With PET-OMat-S (machine-learned potential), we obtain for MgTi2O4 [Cmcm] an average volume per atom of 10 Å3/atom. With r²SCAN+rVV10, we obtain for C₂GeSi [#160] an average volume per atom of 12 Å3/atom. With r2SCAN meta-GGA, we obtain for BaH₅RhSr [#44] ([100] axis strained uniaxially by +2.4%) an average volume per atom of 15 Å3/atom. Calculations on C₁₀H₈As₃O₆V [#5] with rVV10 yield an average volume per atom of 13 Å3/atom. Calculations on Co₄Hf₅W [#123] with GGA-PBEsol yield an average volume per atom of 16 Å3/atom. With GGA-PBEsol, we obtain for Cl₄Li₂Mg [#65] an average volume per atom of 19 Å3/atom. Calculations on Cs₃H₆Rh [#225] with GGA-PBEsol yield an average volume per atom of 18 Å3/atom. With rev-vdW-DF2, we obtain for Ge₄SeTe₃ [#6] ([100] axis strained uniaxially by -1.6%) an average volume per atom of 26 Å3/atom. Calculations on Cu₉Ni [#8] ([001] axis strained uniaxially by -3%) with MACE-MPA-0 (machine-learned potential) yield an average volume per atom of 12 Å3/atom. With r2SCAN meta-GGA, we obtain for MoTaW₅ [#42] (ε_biax = -3% in the (001) plane) an average volume per atom of 16 Å3/atom. With SevenNet-l3i5 (machine-learned potential), we obtain for GaIn₂N₄Sc [#65] an average volume per atom of 12 Å3/atom. Calculations on CGeSi [#164] with GFN1-xTB (tight binding) yield an average volume per atom of 17 Å3/atom. Calculations on GeHf₅N₈ [#216] with GGA-PBEsol yield an average volume per atom of 12 Å3/atom. Calculations on AlMo₅Si₄ [#123] with PET-OMAD-S (machine-learned potential) yield an average volume per atom of 14 Å3/atom. Calculations on Ba2Pd4Zn3Ga [P-4m2] with GGA-PBEsol yield an average volume per atom of 20 Å3/atom. With PET-OMat-S (machine-learned potential), we obtain for CdHgSSe [#46] an average volume per atom of 28 Å3/atom. With r2SCAN meta-GGA, we obtain for Sr2Cu3O5 [Cmmm] (+0.8% uniaxial strain along [100]) an average volume per atom of 13 Å3/atom. Calculations on YZnPb [P63/mmc] with r2SCAN meta-GGA yield an average volume per atom of 24 Å3/atom. With GFN1-xTB (tight binding), we obtain for Al₂As₂In₃P₃ [#160] (ε_biax = -2.4% in the (0001) plane) an average volume per atom of 24 Å3/atom. With MACE-MPA-0 (machine-learned potential), we obtain for Pt2MoTeSe5 [Cm] (remark: doubtful: it relaxed to a cell whose proportions differ from the given one's by over 8%) an average volume per atom of 25 Å3/atom. Calculations on Ga₄Se₃Te [#186] ([11̄00] axis strained uniaxially by +1%) with DFT-LDA yield an average volume per atom of 25 Å3/atom. In the lab, AlLiO2 (P41212) shows a volume of 10.52 Å³/atom (diffraction). Calculations on AlLiO₂ [#160] with vdW-DF2 yield an average volume per atom of 11 Å3/atom. With GGA-PBEsol, we obtain for O₄TiW [#12] an average volume per atom of 12 Å3/atom. Calculations on Ag₃AuO₆ [#1] with vdW-DF2 yield an average volume per atom of 14 Å3/atom.